DFT results

| Compound | Symmetry | Case | Method | Remark | Result | expt. |
|---|---|---|---|---|---|---|
| Si₄C₃Ge | Cm | -1% uniaxial deformation along [001] | DFT (PBEsol) | - | volume per atom 12.4 Å^3/atom | - |
| Ga₃B₃N₅As | Cm | +0.8% uniaxial deformation along [100] | DFT (PBE) | - | effective mass of electrons 0.35 m₀ | - |
| Al₄PAs₂Sb | R3m | +0.5% uniaxial deformation along [0001] | DFT (PBEsol) | - | average strain perpendicular to the loading direction -0.108 % | - |
| KCu2VSe4 | Ama2 | -3% biaxial strain in the (100) plane | DFT (PBE) | - | cell length a 7.926 Å; unit-cell edge length b 18.34 Å; cell parameter along the c axis 5.454 Å; density 4.466 g/cc; mean nearest-neighbour distance 2.468 Å; shortest bond length from Se to its first coordination sphere 2.293 Å | KCu2VSe4 (Ama2): a = 7.58, b = 18.484, c = 5.565 Å (293 K, diffraction, on the paper's own axes) |
| Na₃AsS₄ (sodium thioarsenate) | P4̄2₁c | biaxially strained by -1.2% in the (100) plane | MACE-MPA-0 (machine-learned potential) | - | strain energy 0.961 meV per atom; average in-plane stress (σxx + σyy)/2 (tensile > 0) -0.575 GPa | - |
| tetragonal SiS2 | I-42d | +1.6% biaxial strain in the (001) plane | GW (G0W0@PBE) | - | theoretical minimum direct energy gap 4.827 eV | - |
| WVN₂ | Imm2 | - | DFT (PBE) | - | average DOS within approximately ±0.2 eV of the Fermi level 0.524 states/eV per atom; Fermi velocity averaged over the Fermi surface 3.869 10⁵ m/s | - |
| TiZrN₂ | R3̄m | - | MACE-MPA-0 (machine-learned potential) | - | structural energy difference relative to the C2/m form -9.36 meV per atom | - |
| ReMo₃S₇Te | Cm | biaxially strained by +2.25% in the (100) plane | PBE+D3(BJ) | - | theoretical bandgap energy 0.00 eV | - |
| Re₃Mo | Pmm2 | - | SCAN | doubtful: it includes the strain energy of another functional's geometry | formation enthalpy 0.16 eV/atom | - |
| trigonal tellurium | - | biaxially strained by -1% in the (0001) plane | DFT-LDA | - | strain energy 1.045 meV per atom; average in-plane stress (σxx + σyy)/2 (tensile > 0) -0.519 GPa | - |
| SnSi₂Ge₃ | I4̄m2 | - | DFT (PBE) | without LO-TO splitting | highest-frequency Γ mode without LO–TO splitting 374 cm-1 | - |
| ZrHfBa₂O₆ | Fm3̄m | biaxially strained by -2% in the (001) plane | DFT (PBEsol) | doubtful | hole effective mass (harmonic mean over directions) 1.166 m₀ | - |
| Pt₃Ru₃Ce₂B₄ | P6/mmm | - | DFT (PBEsol) | - | cell length a 5.657 Å; cell parameter along the c axis 5.821 Å; density 12.47 g/cc; mean nearest-neighbour distance 2.264 Å; shortest bond length from Ce to its first coordination sphere 2.708 Å; first-shell Ce bond distance (max.) 2.708 Å | - |
| K2LiOs2O6 | R-3 | -0.8% uniaxial strain along [0001] | DFT (PBE) | - | average strain perpendicular to the loading direction 0.105 % | - |
| corundum-type titanium sesquioxide | - | +1.5% uniaxial deformation along [0001] | rVV10 | - | theoretical bandgap energy 0.00 eV | unstrained Ti2O3 (α, R-3c): band gap = 0.1 eV (approximate value) |
| PbO | - | sheet | rev-vdW-DF2 | without LO-TO splitting | highest-frequency Γ mode without LO–TO splitting 488 cm-1 | - |
| Ti4MoN5 | R-3m | - | DFT (PBEsol) | - | average DOS within approximately ±0.2 eV of the Fermi level 0.420 states/eV per atom | - |
| Al₂MgCGe | P3m1 | - | BLYP | - | average DOS within approximately ±0.2 eV of the Fermi level 0.162 states/eV per atom | - |
| NbTeF₂ | P4/mmm | - | DFT (PBE) | doubtful; without LO-TO splitting | highest-frequency Γ mode without LO–TO splitting 471 cm-1 | - |
| ilmenite-type NiMnO₃ | - | biaxially strained by +1.6% in the (0001) plane | PBE+rVV10L+U | - | maximum atom-resolved spin moment 3.034 Bohr magnetons | unstrained NiMnO3 (R-3): ordered moment = 2.2 μB (for Mn, neutron diffraction) |
| rutile stannic oxide | P4₂/mnm | biaxially strained by +0.75% in the (110) plane | rigid-ion Morse (force field) | - | softest optical mode frequency at q = 0 (negative if unstable) 170.3 cm-1 | - |
| PtPd₂Co | P2/m | - | DFT (PBEsol) | - | ⟨d⟩ from the Pt site to its 12 NNs 2.693 Å | - |
| B2 RhZn | - | - | DFT-LDA | - | bulk modulus B0 224 GPa | - |
| Sn2SSe3 | P-3m1 | P-3m1 order with 25% unlike pairs | PBE+D3(BJ) | - | density 5.678 g/cc; mean nearest-neighbour distance 2.683 Å; cell length a 3.793 Å; cell parameter along the c axis 23.78 Å | - |
| W₂S₃Se | - | nanosheet, biaxially strained in plane by +4% | DFT-LDA | - | hole effective mass (harmonic mean over directions) 1.032 m₀ | - |
| Pb₂GeSiO₈ | Cmm2 | +1.5% biaxial strain parallel to (010), zero out-of-plane strain | hybrid DFT (HSE06) | - | theoretical minimum direct energy gap 0.902 eV | - |
| SiC (silicon carbide) | P6₃/mmc | - | PET-OMat-S (machine-learned potential) | - | structural energy difference relative to the P63mc form 787.2 meV per atom | - |
| ZnMg₅O₆ | Cmmm | at a pressure of 4 GPa | SevenNet-0 (machine-learned potential) | - | volume per atom 9.5 Å^3/atom | - |
| Ge₂SbGaTe₅ | P3m1 | - | r²SCAN+rVV10 | doubtful: it includes the strain energy of another functional's geometry | formation enthalpy -0.10 eV/atom | - |
| Mg₁₄LiSbO₁₆ | P4/mmm | biaxially strained by +1.5% in the (110) plane | DFT (PBEsol) | - | strain component in the direction normal to (110) -0.718 % | - |
| FeSrO₂ | P4/mmm | +2.4% biaxial strain parallel to (001), zero out-of-plane strain | WC | - | net magnetic moment μ 0.78 Bohr magnetons per atom | - |